DFT results

Calculations on Au3AlGa2Se6 [C2/m] with PET-OMat-S (machine-learned potential) yield a mean atomic volume of 24 Å³ per atom.
In the lab, unstrained BP (F-43m) shows a volume of 11.68 Å³/atom (diffraction). Calculations on wurtzite BP (under uniaxial strain of -0.8% in the [112̄0] direction) with LDA yield a mean atomic volume of 11 Å³ per atom.
With r2SCAN+SOC, we obtain for ordered Ba₀.₇₅Sr₀.₂₅ [I4/mmm] a mean atomic volume of 65 Å³ per atom.
With r2SCAN+SOC, we obtain for ordered InSb₀.₇₅As₀.₂₅ [P3m1] a mean atomic volume of 33 Å³ per atom.
Calculations on Sc₅TiW₂Zn₄ intermetallic [I4mm] with HSE06 yield a mean atomic volume of 18 Å³ per atom.
Calculations on TeSe₃O [P1] (under biaxial strain of +1% in the (010) plane) with MACE-MPA-0 (machine-learned potential) yield a mean atomic volume of 29 Å³ per atom.
In the lab, SrF2 (Fm-3m) shows a volume of 16.26 Å³/atom (diffraction). With PET-OMAD-S (machine-learned potential), we obtain for cubic SrF₂ (fluorite (C1) input geometry) a mean atomic volume of 16 Å³ per atom.
With PET-OMAD-S (machine-learned potential), we obtain for Zn₇Se₄S₂Te [Cm] a mean atomic volume of 22 Å³ per atom.